Computed values

CsNbWO6 [Imma], +4.5% biaxial strain in the (100) plane; DFT-PBEsol; volume: 17 Å³/atom
CdPb [P-6m2]; PET-MAD-S 1.6 (machine-learned potential); volume: 27 Å³/atom
Bi2Sb2S3Se3 [R3m]; PET-OMat-S+D3(BJ) (machine-learned potential); volume: 26 Å³/atom
rocksalt zinc oxide [Fm-3m]; PBE+D3(BJ); volume: 10 Å³/atom; vs observed: ZnO (P63mc): volume 11.80 Å³/atom (diffraction)
ordered Mg$_{0.5}$Zn$_{0.5}$O [P3m1], +1.6% isotropic strain within the (0001) plane; DFT-PBE; volume: 12 Å³/atom
cubic strontium zirconate; AM05; volume: 14 Å³/atom; vs observed: SrZrO3 (Pnma): volume 13.79 Å³/atom (diffraction)
Mo2C [Pbcn]; DFT-PBE; volume: 13 Å³/atom
ordered Sr$_{0.5}$Ca$_{0.5}$O [R-3m]; rigid-ion Morse (force field); volume: 15 Å³/atom